1. GdCuIn (P-62m): PBEsol computed bandgap 0.00 eV
2. rhombohedral CuVF$_{6}$ (R$\bar{3}$): mBJ computed bandgap 0.29 eV
3. tetragonal CrPd$_{5}$Cu$_{2}$ (I4/mmm): BEEF-vdW (remark: not the ground state) computed bandgap 0.00 eV
4. orthorhombic Sb$_{2}$O$_{3}$ (Pccn), [001] axis strained uniaxially by -2.25%: HSE06@PBE computed bandgap 2.79 eV [measured: unstrained Sb2O3 (Pccn): band gap = 3.32 eV (powder, UV-Vis diffuse reflectance)]
5. tetragonal FePt$_{4}$Zn (P4/mmm), (001) in-plane biaxial strain of -4.5%: AM05 computed bandgap 0.00 eV
6. trigonal LaPtSbO$_{6}$ (P312): LC-ωPBE computed bandgap 9.98 eV
7. rhombohedral Mg$_{2}$ScN (R$\bar{3}$m): HSE06 computed bandgap 0.00 eV
8. Nb2VNi (Ama2), -0.8% uniaxial strain along [010]: HSE06 computed bandgap 0.00 eV